Q: What does PBEsol give for Li4PCl (R-3m) (+1% biaxial strain in the (0001) plane)?
A: The a-axis length is 4.248 Å, the lattice constant c is 21.06 Å, the density ρ is 1.425 g/cc, the mean NN distance is 2.455 Å, the distance from phosphorus to the closest atom in its first coordination shell is 2.346 Å and the distance from P to its farthest first-shell neighbor is 2.487 Å.

Task: estimate the PBE result for InGaSb2 (P3m1) (+2% uniaxial strain along [1-100]).
Answer: a-axis length 4.593 Å, lattice constant c 7.457 Å, density ρ 5.288 g/cc, mean NN distance 2.749 Å, distance from indium to the closest atom in its first coordination shell 2.829 Å and distance from In to its farthest first-shell neighbor 2.875 Å

Task: estimate the rev-vdW-DF2 result for ordered SnS0.25Se0.75 (Pm, monoclinic) (at 6 GPa).
Answer: a-axis length 4.151 Å, length of lattice vector b 4.072 Å, lattice constant c 11.09 Å, density ρ 6.592 g/cc, mean NN distance 2.695 Å and mean bond length between the Sn site and its 3 nearest neighbours 2.763 Å

Task: estimate the PBEsol result for BaLaBiCl8 (C2, monoclinic).
Answer: a-axis length 8.594 Å, length of lattice vector b 12.60 Å, lattice constant c 5.367 Å, density ρ 4.517 g/cc, mean NN distance 2.859 Å and lattice angle β of the conventional cell 103.4 degrees

Task: estimate the PBEsol result for PbCaSb4O12 (P-31m, trigonal) ([1-100] axis strained uniaxially by +2%).
Answer: a-axis length 5.353 Å, lattice constant c 10.32 Å, density ρ 6.092 g/cc, mean NN distance 2.049 Å, distance from calcium to the closest atom in its first coordination shell 2.390 Å and distance from Ca to its farthest first-shell neighbor 2.410 Å

Q: What does PBE give for Cs2RbLaCl6 (Fm-3m)?
A: The a-axis length is 11.86 Å, the density ρ is 2.797 g/cc and the mean NN distance is 3.101 Å.

When unstrained BaNi2As2 (I4/mmm) is measured, a = 4.112, c = 11.54 Å.
Task: estimate the PBEsol result for tetragonal BaNi2As2 (I4/mmm, tetragonal) ([001] axis strained uniaxially by +3%) (remark: doubtful).
Answer: a-axis length 4.000 Å

Q: What does r2SCAN give for ordered CdS0.25Se0.5Te0.25 (P3m1, trigonal) (biaxially strained by +1.5% in the (0001) plane)?
A: The a-axis length is 4.436 Å, the lattice constant c is 14.09 Å, the density ρ is 5.307 g/cc, the mean NN distance is 2.653 Å, the distance from selenium to the closest atom in its first coordination shell is 2.670 Å and the distance from Se to its farthest first-shell neighbor is 2.686 Å.